Simulation summary

Calculations on LaCr₂BO₆ (R32) with MACE-MPA-0 (machine-learned potential) (remark: not the ground state) yield a stiffness matrix element C44 of 31.66 GPa, a polycrystalline Poisson's ratio ν (Hill average) of 0.351, a polycrystalline longitudinal elastic wave velocity v_l of 6.421 km s⁻¹, a transverse acoustic velocity v_T in polycrystalline form of 3.075 km s⁻¹ and a θ_D from the mean sound velocity of 461.5 K.

Calculations on Ba2AlTaO6 (P4/mmm) with SevenNet-l3i5 (machine-learned potential) yield a stiffness matrix element C44 of 112.0 GPa.

Calculations on CsCl-type TaMo (on the lattice of WMo) with PBE yield a stiffness matrix element C44 of 84.59 GPa, a polycrystalline Poisson's ratio ν (Hill average) of 0.342, a polycrystalline longitudinal elastic wave velocity v_l of 5.403 km s⁻¹, a transverse acoustic velocity v_T in polycrystalline form of 2.649 km s⁻¹ and a θ_D from the mean sound velocity of 351.7 K.

With SevenNet-0 (machine-learned potential), we obtain for Hg₆Se₅Te (P3m1) (on the lattice of Cd6Se5Te) a stiffness matrix element C44 of 6.37 GPa, a polycrystalline Poisson's ratio ν (Hill average) of 0.433, a polycrystalline longitudinal elastic wave velocity v_l of 2.666 km s⁻¹, a transverse acoustic velocity v_T in polycrystalline form of 0.917 km s⁻¹ and a θ_D from the mean sound velocity of 98.87 K.

Calculations on Nb6CN2 (P312) with PET-MAD-S 1.6 (machine-learned potential) yield a stiffness matrix element C44 of 92.45 GPa.

With PET-OMAD-S (machine-learned potential), we obtain for MoZrN₂ (P6̄m2) a stiffness matrix element C44 of 133.0 GPa, a polycrystalline Poisson's ratio ν (Hill average) of 0.311, a polycrystalline longitudinal elastic wave velocity v_l of 7.218 km s⁻¹, a transverse acoustic velocity v_T in polycrystalline form of 3.778 km s⁻¹ and a θ_D from the mean sound velocity of 571.5 K.

With PET-OMat-S+D3(BJ) (machine-learned potential), we obtain for Al2PAs (P3m1) a stiffness matrix element C44 of 34.94 GPa, a polycrystalline Poisson's ratio ν (Hill average) of 0.276, a H_V (empirical estimate) of 6.363 GPa, a polycrystalline longitudinal elastic wave velocity v_l of 6.640 km s⁻¹, a transverse acoustic velocity v_T in polycrystalline form of 3.692 km s⁻¹ and a θ_D from the mean sound velocity of 440.4 K.

Calculations on Ti₂NbPt (Fm3̄m) with PBEsol yield a stiffness matrix element C44 of 65.45 GPa, a polycrystalline Poisson's ratio ν (Hill average) of 0.324, a polycrystalline longitudinal elastic wave velocity v_l of 5.293 km s⁻¹, a transverse acoustic velocity v_T in polycrystalline form of 2.703 km s⁻¹ and a θ_D from the mean sound velocity of 361.6 K.

With PET-OMat-S (machine-learned potential), we obtain for Cd₂Hg₆S₅Se₃ (P3m1) a stiffness matrix element C44 of 13.79 GPa.

In the lab, Pt (Fm-3m) shows a C44 of 76.5 GPa (single crystal, 300 K), a Poisson's ratio of 0.39, a longitudinal speed of sound of 4.08 km/s (ultrasonic), a transverse speed of sound of 1730 m/s (293 K) and a Debye temperature of 234 K (fcc, bulk value). Calculations on fcc platinum with vdW-DF-C09 yield a stiffness matrix element C44 of 71.62 GPa, a polycrystalline Poisson's ratio ν (Hill average) of 0.405, a polycrystalline longitudinal elastic wave velocity v_l of 4.074 km s⁻¹, a transverse acoustic velocity v_T in polycrystalline form of 1.631 km s⁻¹ and a θ_D from the mean sound velocity of 222.4 K.

With PET-OMAD-S (machine-learned potential), we obtain for ordered Ta₀.₅Nb₀.₅N (P3m1) a stiffness matrix element C44 of 41.40 GPa.

Calculations on La3Ge2N3O4 (I-4m2) with PET-OMAD-S (machine-learned potential) yield a stiffness matrix element C44 of 95.85 GPa, a polycrystalline Poisson's ratio ν (Hill average) of 0.279, a polycrystalline longitudinal elastic wave velocity v_l of 6.825 km s⁻¹, a transverse acoustic velocity v_T in polycrystalline form of 3.777 km s⁻¹ and a θ_D from the mean sound velocity of 538.6 K.

With EAM (force field), we obtain for CoCuAl₂ (P3m1) (remark: doubtful: it relaxed to a cell whose proportions differ from the given one's by over 8%) a stiffness matrix element C44 of 33.70 GPa.

With PET-OMat-S (machine-learned potential), we obtain for In₂AlP₃ (I4̄m2) a stiffness matrix element C44 of 47.46 GPa, a polycrystalline Poisson's ratio ν (Hill average) of 0.269, a H_V (empirical estimate) of 5.457 GPa, a polycrystalline longitudinal elastic wave velocity v_l of 5.365 km s⁻¹, a transverse acoustic velocity v_T in polycrystalline form of 3.017 km s⁻¹ and a θ_D from the mean sound velocity of 344.7 K.

With MACE-MPA-0 (machine-learned potential), we obtain for Ga₂Al₃Sb₄As (R3m) a stiffness matrix element C44 of 23.00 GPa.

Calculations on ZrSe2 (P-3m1) with LDA (remark: doubtful) yield a stiffness matrix element C44 of 18.33 GPa and a polycrystalline Poisson's ratio ν (Hill average) of 0.190.

Calculations on PbB2VO6 (R-3) with MACE-MPA-0 (machine-learned potential) yield a stiffness matrix element C44 of 30.38 GPa, a polycrystalline Poisson's ratio ν (Hill average) of 0.321, a polycrystalline longitudinal elastic wave velocity v_l of 5.279 km s⁻¹, a transverse acoustic velocity v_T in polycrystalline form of 2.708 km s⁻¹ and a θ_D from the mean sound velocity of 398.9 K.

Calculations on Li4Au2CdSn (R3m) with MACE-MPA-0 (machine-learned potential) yield a stiffness matrix element C44 of 16.69 GPa.

Experimentally, unstrained AgZn (Pm-3m) has a C44 of 54.8 GPa (ultrasonic pulse-echo data of Matsuo 1980). Calculations on AgZn (Pm3̄m) (on the lattice of HfZn) with optB88-vdW yield a stiffness matrix element C44 of 29.20 GPa and a polycrystalline Poisson's ratio ν (Hill average) of 0.398.

Calculations on Sn₃Pb₃Si₂ (P3m1) with PET-MAD-S 1.6 (machine-learned potential) yield a stiffness matrix element C44 of 17.46 GPa.

With PET-MAD-S 1.6 (machine-learned potential), we obtain for PbAlS₂F (P4/mmm) a stiffness matrix element C44 of 58.14 GPa.

Calculations on face-centered cubic titanium with PBEsol yield a stiffness matrix element C44 of 58.41 GPa.

With PET-OMat-S (machine-learned potential), we obtain for MnPt₅Ni₆ (P4/mmm) a stiffness matrix element C44 of 106.6 GPa, a polycrystalline Poisson's ratio ν (Hill average) of 0.322, a polycrystalline longitudinal elastic wave velocity v_l of 4.566 km s⁻¹, a transverse acoustic velocity v_T in polycrystalline form of 2.338 km s⁻¹ and a θ_D from the mean sound velocity of 330.6 K.

Calculations on YAgOTe (P3m1) with MACE-MPA-0 (machine-learned potential) (remark: doubtful: it relaxed to a cell whose proportions differ from the given one's by over 8%) yield a stiffness matrix element C44 of 8.35 GPa, a polycrystalline Poisson's ratio ν (Hill average) of 0.415, a polycrystalline longitudinal elastic wave velocity v_l of 3.403 km s⁻¹, a transverse acoustic velocity v_T in polycrystalline form of 1.299 km s⁻¹ and a θ_D from the mean sound velocity of 153.2 K.

Calculations on In₃GaTe₂Se₂ (P3m1) with PET-OMAD-S+D3(BJ) (machine-learned potential) yield a stiffness matrix element C44 of 10.27 GPa and a polycrystalline Poisson's ratio ν (Hill average) of 0.304.

Calculations on SnSiO4 (P-3m1) with MACE-MPA-0+D3(BJ) (machine-learned potential) yield a stiffness matrix element C44 of 1.39 GPa and a polycrystalline Poisson's ratio ν (Hill average) of 0.440.

Calculations on Nb2Ir3Co3 (P-4m2) with MACE-MPA-0 (machine-learned potential) yield a stiffness matrix element C44 of 157.8 GPa, a polycrystalline Poisson's ratio ν (Hill average) of 0.302, a polycrystalline longitudinal elastic wave velocity v_l of 5.722 km s⁻¹, a transverse acoustic velocity v_T in polycrystalline form of 3.048 km s⁻¹ and a θ_D from the mean sound velocity of 422.5 K.

With PET-OMAD-S+D3(BJ) (machine-learned potential), we obtain for ordered Ga₀.₇₅Al₀.₂₅P (P4̄m2) a stiffness matrix element C44 of 58.11 GPa, a polycrystalline Poisson's ratio ν (Hill average) of 0.278, a H_V (empirical estimate) of 6.686 GPa, a polycrystalline longitudinal elastic wave velocity v_l of 6.156 km s⁻¹, a transverse acoustic velocity v_T in polycrystalline form of 3.413 km s⁻¹ and a θ_D from the mean sound velocity of 419.4 K.

Calculations on Ta₃S₄ (P6₃/m) with SevenNet-l3i5 (machine-learned potential) yield a stiffness matrix element C44 of 54.63 GPa, a polycrystalline Poisson's ratio ν (Hill average) of 0.274, a polycrystalline longitudinal elastic wave velocity v_l of 4.360 km s⁻¹, a transverse acoustic velocity v_T in polycrystalline form of 2.434 km s⁻¹ and a θ_D from the mean sound velocity of 301.2 K.

Calculations on AuPdSn₂ (P3̄1m) with MACE-MPA-0 (machine-learned potential) yield a stiffness matrix element C44 of 26.93 GPa, a polycrystalline Poisson's ratio ν (Hill average) of 0.380, a polycrystalline longitudinal elastic wave velocity v_l of 3.299 km s⁻¹, a transverse acoustic velocity v_T in polycrystalline form of 1.452 km s⁻¹ and a θ_D from the mean sound velocity of 173.6 K.

Calculations on CdZnS2 (R3m) with PET-MAD-S 1.6 (machine-learned potential) yield a stiffness matrix element C44 of 18.67 GPa, a polycrystalline Poisson's ratio ν (Hill average) of 0.349, a polycrystalline longitudinal elastic wave velocity v_l of 4.571 km s⁻¹, a transverse acoustic velocity v_T in polycrystalline form of 2.201 km s⁻¹ and a θ_D from the mean sound velocity of 261.5 K.

With PBE+D3, we obtain for ordered Ca₂Sb₀.₅As₀.₅ (I4mm) a stiffness matrix element C44 of 26.26 GPa, a polycrystalline Poisson's ratio ν (Hill average) of 0.187, a polycrystalline longitudinal elastic wave velocity v_l of 4.746 km s⁻¹, a transverse acoustic velocity v_T in polycrystalline form of 2.944 km s⁻¹ and a θ_D from the mean sound velocity of 314.0 K.